Simulation summary

AFQMC on the volume (with the RPA's size correction) predicts that Ag3Ga(PO4)2 (space group C2/m) has a B$_0$ (AFQMC) of 116.5 GPa, a volume from auxiliary-field quantum Monte Carlo of 11.64 Å³ per atom and an AFQMC volume correction of -1.4 %.
AFQMC on the volume (with the RPA's size correction) predicts that Tl$_3$OCl (space group P6$_3$/mmc, No. 194) has a B$_0$ (AFQMC) of 26 GPa, a volume from auxiliary-field quantum Monte Carlo of 26.05 Å³ per atom and an AFQMC volume correction of 2.4 %.
AFQMC on the volume (with the RPA's size correction) gives CaSrSi (space group Pnma, No. 62) a B$_0$ (AFQMC) of 33.7 GPa, a volume from auxiliary-field quantum Monte Carlo of 30.24 Å³ per atom and an AFQMC volume correction of -0.2 %. Experimentally, it has a volume of 30.63 Å³/atom (diffraction).
AFQMC on the volume (with the RPA's size correction) gives B3 aluminum arsenide a B$_0$ (AFQMC) of 80.1 GPa, a volume from auxiliary-field quantum Monte Carlo of 22.92 Å³ per atom and an AFQMC volume correction of 0.1 %. When it is measured, the bulk modulus is 74 GPa (X-ray diffraction in a diamond anvil cell) and the volume is 22.67 Å³/atom (diffraction).
AFQMC on the volume (with the RPA's size correction) gives Zn$_3$LiRbO$_4$ (space group Cm, No. 8) a B$_0$ (AFQMC) of 81.5 GPa, a volume from auxiliary-field quantum Monte Carlo of 12.64 Å³ per atom and an AFQMC volume correction of 0.2 %.
AFQMC on the volume (with the RPA's size correction) gives chalcopyrite CuAlS2 (space group I-42d) a B$_0$ (AFQMC) of 83.8 GPa, a volume from auxiliary-field quantum Monte Carlo of 18.49 Å³ per atom and an AFQMC volume correction of 0.7 %. Experiment gives it a bulk modulus of 94 GPa (chalcopyrite) and a volume of 18.38 Å³/atom (diffraction).
AFQMC on the volume (with the RPA's size correction) predicts that InGa7N8 (space group Cm) has a B$_0$ (AFQMC) of 181.3 GPa, a volume from auxiliary-field quantum Monte Carlo of 11.89 Å³ per atom and an AFQMC volume correction of 0.3 %.
AFQMC on the volume (with the RPA's size correction) predicts that Zn2TiON2 (space group Cmc21) has a B$_0$ (AFQMC) of 111 GPa, a volume from auxiliary-field quantum Monte Carlo of 12.21 Å³ per atom and an AFQMC volume correction of 0.8 %.
AFQMC on the volume (with the RPA's size correction) gives tetragonal strontium magnesium tungstate a B$_0$ (AFQMC) of 144.5 GPa, a volume from auxiliary-field quantum Monte Carlo of 12.30 Å³ per atom and an AFQMC volume correction of -0.6 %.
AFQMC on the volume (with the RPA's size correction) predicts that SrH$_2$O (space group P4/nmm, No. 129) has a B$_0$ (AFQMC) of 57.5 GPa, a volume from auxiliary-field quantum Monte Carlo of 11.28 Å³ per atom and an AFQMC volume correction of -1.4 %.
AFQMC on the volume (with the RPA's size correction) gives cubic spinel Zn2GeO4 (space group Fd-3m) a B$_0$ (AFQMC) of 197 GPa, a volume from auxiliary-field quantum Monte Carlo of 10.41 Å³ per atom and an AFQMC volume correction of 0.9 %. In experiments on Zn2GeO4 (R-3), the bulk modulus is 117.8 GPa (powder, 295 K, synchrotron X-ray diffraction in a diamond anvil cell) and the volume is 13.41 Å³/atom (diffraction).
AFQMC on the volume (with the RPA's size correction) gives CdZrF6 (space group Fm-3m) a B$_0$ (AFQMC) of 74.8 GPa, a volume from auxiliary-field quantum Monte Carlo of 18.79 Å³ per atom and an AFQMC volume correction of -0.8 %.
AFQMC on the volume (with the RPA's size correction) gives Sr$_2$PF (space group Pmmn, No. 59) a B$_0$ (AFQMC) of 50.4 GPa, a volume from auxiliary-field quantum Monte Carlo of 25.33 Å³ per atom and an AFQMC volume correction of -0.9 %.
AFQMC on the volume (with the RPA's size correction) predicts that CaZn2N2 (space group P-3m1) has a B$_0$ (AFQMC) of 140 GPa, a volume from auxiliary-field quantum Monte Carlo of 12.35 Å³ per atom and an AFQMC volume correction of 1.8 %.
AFQMC on the volume (with the RPA's size correction) predicts that zinc antimonate (space group P4$_2$/mnm, No. 136) has a B$_0$ (AFQMC) of 197.3 GPa, a volume from auxiliary-field quantum Monte Carlo of 11.29 Å³ per atom and an AFQMC volume correction of -0.3 %. In experiments on ZnSb2O6 (P42/mnm), the volume is 11.19 Å³/atom (diffraction).
AFQMC on the volume (with the RPA's size correction and r2SCAN's curve) predicts that GaAg$_2$BO$_4$ (space group I$\bar{4}$, No. 82) has a B$_0$ (AFQMC) of 157.4 GPa and a volume from auxiliary-field quantum Monte Carlo of 11.20 Å³ per atom.